[VASP (PBEsol)] SiC:P ([P] = 8×10¹⁶ cm⁻³, ε = +0.6%) (remark: the next with an even envelope): splitting to the next level = 32.2 meV
[r²SCAN] Mo5As4 (space group I4/m, #87): calculated band gap = 0.00 eV
[r²SCAN] Ru2TiSi (space group Fm-3m, #225): density = 8.72 g/cm³, energy above competing phases = -141 meV/atom, cohesive energy = 6.45 eV/atom
[VASP (PBE)] 1-micron-thick In4AsP3 with 1E15/cm³ doping: breakdown voltage = 24.9 V, log10 of the tunnelling current at breakdown = 4.06 A/cm², electrons' ionisation threshold = 2.70 eV, electrons' drift velocity at breakdown = 0.612 10⁷ cm/s, field at which holes ionise 10⁴ times per cm = 0.256 MV/cm
[r²SCAN] HfZr2 (010) (space group C2/m, #12): work function = 4.24 eV
[r2SCAN+rVV10, against HSE06's band edges] α-LiIO3, H in an interstitial position: interstitial hydrogen's donor level below the conduction-band bottom = 1.62 eV, defect's acceptor level, above the valence-band top = 4.20 eV, defect's deepest level, from the nearer band edge = 1.62 eV
[DD-r2SCANH with spin-orbit coupling] PdAu2TiO6 (space group C2/m, #12): calculated band gap = 2.71 eV
[r2SCAN+rVV10] Ba2HfS4 (space group I4/mmm, #139), neutral S monovacancy, under sulfur-rich conditions: defect formation energy = 2.53 eV
[r²SCAN] KB4CN3 (space group Cmcm, #63): net moment = 0.00 μB per atom
[PET-OMat, on slabs that it relaxed and DFT didn't] B2O3-II: mean surface energy of the equilibrium shape, from slabs that a learned potential alone relaxed = 0.57 J/m², share of the equilibrium shape on its main form of face, from slabs that a learned potential alone relaxed = 35 %, flatness of the equilibrium shape, from slabs that a learned potential alone relaxed = 1.4, elongation of the equilibrium shape, from slabs that a learned potential alone relaxed = 1.19, sphericity of the equilibrium shape, from slabs that a learned potential alone relaxed = 0.87
[r²SCAN] Np2Ni3As4 (space group Pm, #6): volume = 17.5 Å³ per atom
[r²SCAN] CuS2 (space group Pa-3), (210) surface: surface energy = 0.45 J/m²
[VASP (PBEsol, Makov-Payne)] fourfold-coordinated Cl adjacent to Ge and Sc in Y2O3 at Δμ(O) = −4 eV: relaxation energy of the first electron = 1.39 eV, optical depth of the first electron = 2.99 eV, correlation energy U = -0.598 eV
[r²SCAN] BaMgPt (001) (space group P4/nmm, #129): surface energy = 0.21 J/m²
[GGA-PBE] Al3Sc with 1% Re substituted for Sc: antiphase boundary energy on the glide plane = 484 mJ/m², antiphase boundary energy on the cross-slip plane = 316 mJ/m², change of the lattice constant by the solute = -0.217 %, site-exchange energy = 0.62 eV
[r²SCAN] Al4GeAs4O18 (space group Cmm2), neutral O vacancy: change of the net moment by a vacancy = 0.00 μB
[r2SCAN+rVV10] Yb3GeO (space group Pnma, #62): energy of formation = -1.77 eV per atom
[r2SCAN+rVV10] GaSnO3Cl (space group R-3, #148): energy of formation = -1.77 eV per atom
[GGA-PBE] Cl–Si(O)–Si–Br dimer configuration at strain ε = +0.72%: strain and crowding energy = 0.98 eV per dimer, ionisation energy = 5.57 eV
[r2SCAN+rVV10] RbRh2As2 (001) (space group I4/mmm, #139), same facet, different termination: surface energy = 0.67 J/m²
[GGA-PBE] SrAgGe (space group P63/mmc, #194): energy of formation = -0.42 eV per atom
[GGA-PBEsol] BO2-terminated Ir/BaZrO3 interface at −1% strain with an interlayer of Ru and with Ca and Ge in the interfacial region of the oxide: work of separation = 3.80 J/m²
[DFT-LDA] Th3RuSb3 (space group I-4m2, #119): net moment = 0.00 μB per atom
[our DFT code (r2SCAN)] germanium (dopant: gallium, concentration: 10^20.63 atoms/cm³, growth temperature: 700 °C): log10 of the holes per cm³ = 20.63, log10 of the solubility per cm³ = 20.82
[r²SCAN] MoCoP (012) (space group Pnma, #62): work function = 4.33 eV
[r2SCAN+rVV10] WSeS (space group Pnma, #62): calculated band gap = 1.14 eV [expt.: WSeS (P3m1): optical gap 1.89 eV (film, 1 layer, 4 K, reflectance contrast and photoluminescence)]
[r²SCAN] Hg2SCl2 (space group I-42d, #122): net moment = 0.00 μB per atom
[GGA-PBE] La3InC (space group Pm-3m): energy of formation = -0.32 eV per atom
[r²SCAN] CeNi4Cd (space group F-43m, #216), H in an interstitial position: binding energy of one added H atom = 0.06 eV, volume that one added H atom takes up = 4.6 Å³, change of the cell's net moment with one H atom added = -0.14 μB
[r²SCAN] Hf5Ge3Si (space group P63/mcm), interstitial O: binding energy of one added O atom = 2.21 eV, volume that one added O atom takes up = 11.7 Å³, change of the cell's net moment with one O atom added = 0.00 μB
[r2SCAN+rVV10] SrThIr (space group Cmcm, #63): net moment = 0.00 μB per atom
[r2SCAN+rVV10] CaZnSe2 (space group P-4m2, #115): energy of formation = -1.19 eV per atom